Benchmark for AlB2-type HfB2 (P6/mmm)

Lattice constant a: experiment: 3.141 Å (ZrB2 type, hexagonal, X-ray diffraction) | calculated: DFT-r2SCAN 3.134 Å; HSE06+D3 3.105 Å; revPBE+D3 3.114 Å; DFT-PBEsol 3.127 Å; MS2 3.111 Å; PBE0 3.134 Å; optB88-vdW 3.14 Å; DFT-HSE06 3.135 Å; LAK 3.151 Å; DFT-PBE 3.146 Å; SCAN 3.12 Å; rev-vdW-DF2 3.136 Å; DFT (LDA) 3.103 Å; r2SCAN0 3.131 Å
Volume: experiment: 9.90 Å³/atom (diffraction) | calculated: DFT-r2SCAN 9.88 Å³/atom; HSEsol 9.72 Å³/atom; revPBE 10.09 Å³/atom; SCAN 9.741 Å³/atom; PET-MAD-S 1.6 (machine-learned potential) 9.774 Å³/atom; DFT (LDA) 9.54 Å³/atom; CHGNet 0.3.0 (machine-learned potential) 9.984 Å³/atom; DFT-PBE 9.96 Å³/atom; PET-OMAD-S (machine-learned potential) 9.757 Å³/atom; MACE-MPA-0 (a learned potential that was trained on PBE), at its own relaxed structure and not DFT's 9.98 Å³/atom; revTPSS 9.76 Å³/atom; PBE0 9.86 Å³/atom; WC 9.807 Å³/atom; DFT-PBEsol 9.731 Å³/atom